Calculated properties

- Ta3Co20B6 (Fm-3m), (110) surface: r²SCAN surface energy σ 2.92 J m-2
- Rh3In5AlTe (Fmm2, No. 42), (1 1 1) slab: GGA-PBEsol surface energy σ 1.08 J m-2
- Ag2BiO4 (I41/a): HSE total magnetic moment per atom 0.14 μB/atom
- CsCu2PaSe4 (C2/m, No. 12): r²SCAN bulk modulus K 26 GPa
- MgSnO3 (R3c), (11-20) surface: r²SCAN IP 7.04 eV
- KInNb2B4O12 (Pc, No. 7): r²SCAN G-modulus 26 GPa, tensile modulus 64 GPa
- MgNi2O4 (Pmma, No. 51): r2SCAN+U density ρ 4.90 g/cm3, decomposition energy (negative if stable) 12 meV/atom
- wurtzite AlAs (P63mc, No. 186): HSE calculated E_g 2.40 eV; vs lab value: AlAs (F-43m): band gap 2.16 eV
- Ti6PdAu (P4/mmm, No. 123): r²SCAN G-modulus 53 GPa, tensile modulus 141 GPa
- Cd15PbGe8Si8P32 (P-4, No. 81), (1 1 2) slab: r²SCAN (remark: may be polar) surface energy σ 0.78 J m-2
- Tl2GeO3 (Pnma, No. 62): r²SCAN density ρ 7.80 g/cm3, decomposition energy (negative if stable) 22 meV/atom, cohesive energy per atom 4.08 eV per atom
- Li6Be2O5 (P-1): G0W0@r2SCAN smallest direct energy gap from single-shot GW with r²SCAN orbitals and eigenvalues 8.56 eV, offset of the smallest direct gap above the band gap in G0W0 starting from r2SCAN 0.09 eV